First-principles data

1. ordered Cs0.5Rb0.5CaAs in #99: PET-MAD-S 1.6 (machine-learned potential) cell volume per atom 36.1 Å³ per atom
2. Co2Pt in P-3m1: DFT-PBEsol cell volume per atom 12.3 Å³ per atom
3. Ga2Al4AsSb5 in #156: r²SCAN+SOC cell volume per atom 28.1 Å³ per atom
4. GaBiS3 in P21/m: vdW-DF3-opt1 (remark: doubtful: it relaxed to a cell whose proportions differ from the given one's by over 8%) cell volume per atom 23.4 Å³ per atom
5. TiNBr in #166: optB88-vdW cell volume per atom 16.5 Å³ per atom; vs experiment: TiNBr (Pmmn): volume 18.26 Å³/atom (diffraction)
6. Co2Sn3Pb in #42, at a pressure of 8 GPa: DFT-PBEsol cell volume per atom 17.2 Å³ per atom
7. ordered Mg0.5Cd0.5GeP2 in #82: DFT (r2SCAN) cell volume per atom 22.2 Å³ per atom
8. Pb4SiGe3 in R3m: DFT-PBEsol cell volume per atom 29.4 Å³ per atom
9. BaTe in P63/mmc, at 1.5 GPa: r²SCAN+D4 cell volume per atom 42.1 Å³ per atom; vs experiment: BaTe (Fm-3m) at ambient pressure: volume 42.62 Å³/atom (diffraction)
10. ScCoC2 in #38: MACE-MPA-0 (machine-learned potential) cell volume per atom 10.5 Å³ per atom
11. K2SrTa2O7 in #139, at a pressure of 12 GPa: DFT-PBEsol cell volume per atom 13.0 Å³ per atom; vs experiment: K2SrTa2O7 (I4/mmm) at ambient pressure: volume 14.42 Å³/atom (diffraction)
12. NbAs2 in #12: optPBE-vdW cell volume per atom 18.7 Å³ per atom; vs experiment: volume 18.01 Å³/atom (295 K, diffraction)